DFT results

Crystal	Symmetry	System	Functional	Result	measured
Nb2SSeTe2	P3m1, #156	ordered P3m1 structure with 27% unlike-atom pairs	r2SCAN+D3(BJ)	formation energy -0.80 eV/atom	-
GeH3Cl	Cmc2_1, #36	biaxially strained by +2% in the (001) plane	r2SCAN+D3(BJ)	CBM effective mass 0.58 mₑ	-
ScRhSnAl4	P4/mmm	-	PBEsol	bulk elastic modulus 103 GPa	-
R-Nb2O5	-	uniaxial strain ε = +2.4% along [001]	HSE06	atomic volume 14.1 Å3/atom	unstrained Nb2O5 (C2/m): volume 14.64 Å³/atom (diffraction)
Ca2Ir4InGe3	P-4m2, #115	-3.6% [001] uniaxial strain, lateral dimensions fixed	HSE06	strain-induced change in total energy 15.39 meV atom⁻¹; uniaxial stress σ (positive in tension) -7.992 GPa	-
HfTiNbPb	P4mm, #99	-	r2SCAN	theoretical energy gap 0.00 eV	-
VW3Se7Te	P3m1, #156	-	HSE06+D3(BJ)	atomic volume 19.4 Å3/atom	-
Zr6CuSn	Pm-3, #200	-	SevenNet-l3i5 (machine-learned potential)	atomic volume 21.1 Å3/atom	-
Rh2Pd3	R-3m	at 2 GPa	r2SCAN	near-Fermi-level density of states (DOS, window half-width ≈ 0.2 eV) 1.659 states/eV per atom	-
Ti3Ga	I4/mmm, #139	biaxially strained by +2% in the (001) plane	PBEsol	theoretical energy gap 0.00 eV	-
Ga4Al3Sb4As3	Imm2, #44	-	HSE06	theoretical energy gap 1.14 eV	-
Ru3Al2Si	Cmmm, #65	-	HSE06	near-Fermi-level density of states (DOS, window half-width ≈ 0.2 eV) 0.350 states/eV per atom	-
RbPbRhF6	F-43m	at 4 GPa	PBEsol	theoretical energy gap 1.89 eV	-
Al5N3As2	I4/mmm, #139	-	r2SCAN	a 3.198 Å; unit-cell edge length c 25.42 Å; calculated density 4.174 g/cm^3; nearest-neighbor distance averaged over all atoms 2.035 Å	-
orthorhombic SrSnO3	Pnma, #62	[001]–[010] shear strain: +5.4%	r2SCAN	harmonic average of the effective mass of holes over crystal directions 1.796 mₑ; strain-induced change in total energy 10.74 meV atom⁻¹; shear stress 4.790 GPa	-
MnGeO3 ilmenite	-	-1.5% biaxial (0001) strain at constant perpendicular cell length	PBEsol	net magnetization 0.00 μB per atom	-